Computed values

Compound & Space group & System & Method & Remark & V/N [Å^3/atom] & experiment \\
\hline
β-niobium subcarbide & - & - & DFT (PBEsol) & - & 13.7 & - \\
NiAgPd2In2 & P3m1 & - & PET-OMat-S (machine-learned potential) & - & 16.7 & - \\
cubic Ni$_4$AgSe$_8$ & F$\bar{4}$3m & - & PET-OMAD-S (machine-learned potential) & - & 19.6 & - \\
rock-salt cadmium(II) oxide & - & - & r2SCAN-L & - & 13.3 & volume = 12.94 Å³/atom (diffraction) \\
PtPdCuGa & P4mm & - & HSEsol & - & 13.6 & - \\
monoclinic Na$_3$CrH$_6$ & C2/m & under biaxial strain of -0.5% in the (001) plane & HSE06 hybrid DFT & - & 11.2 & - \\
HgSnS & Cmcm & - & r2SCAN+rVV10 & - & 26.4 & - \\
tetragonal LiAuAl$_2$Se$_4$ & I$\bar{4}$2m & - & r2SCAN meta-GGA & - & 23.6 & - \\
tetragonal TiNi$_3$ & I4/mmm & - & DFT (PBEsol) & - & 11.3 & TiNi3 (P63/mmc): volume = 11.67 Å³/atom (diffraction) \\
rhombohedral ordered Ge$_{1.5}$Si$_{1.5}$C$_2$ & R3m & - & GFN1-xTB (tight binding) & doubtful: it relaxed to a cell whose proportions differ from the given one's by over 8% & 14.4 & - \\
C6N6O3 & P21 & +2.25% biaxial strain in the (001) plane & r2SCAN+D3(BJ) & - & 13.2 & - \\
rhombohedral LiYTi$_2$O$_6$ & R3 & uniaxially strained by -0.5% along [11$\bar{2}$0] & DFT (PBEsol) & - & 10.8 & - \\
WRu2Pt & Amm2 & - & r2SCAN meta-GGA & - & 14.6 & - \\
hexagonal Y$_3$Pd$_2$In$_3$ & P$\bar{6}$2m & under biaxial strain of -2.4% in the (0001) plane & DFT (PBEsol) & - & 22.3 & - \\
orthorhombic sulphuryl chloride & Fdd2 & - & MACE-MPA-0+D3(BJ) (machine-learned potential) & doubtful: it relaxed to a cell whose proportions differ from the given one's by over 8% & 22.7 & - \\
β1-trinickel silicide & - & under biaxial strain of -1% in the (110) plane & GFN1-xTB (tight binding) & - & 12.5 & - \\
rhombohedral CoSnH$_6$ & R$\bar{3}$ & - & DFT (PBEsol) & - & 7.5 & - \\
Zr2WSi2 & P4/mbm & +2.4% biaxial strain in the (001) plane & vdW-DF & - & 18.2 & - \\
Rh2Pd3 & R-3m & at 8 GPa & r2SCAN meta-GGA & - & 14.0 & - \\
monoclinic Ag$_2$CdGeSe$_3$Te & Cm & uniaxially strained by -0.5% along [100] & HSE06 hybrid DFT & - & 27.9 & - \\
trigonal RhNiCuAl$_2$ & P3m1 & pressurized to 3 GPa & BEEF-vdW & - & 14.2 & - \\
rhombohedral Sr$_2$BiI & R$\bar{3}$m & - & DFT (PBEsol) & - & 39.5 & - \\
Sc2C & P-3m1 & at 16 GPa & DFT-LDA & - & 14.7 & - \\
SC16 gallium(III) arsenide & - & uniaxially strained by +1% along [110] & DFT (PBEsol) & - & 20.9 & unstrained GaAs (F-43m): volume = 22.59 Å³/atom (diffraction) \\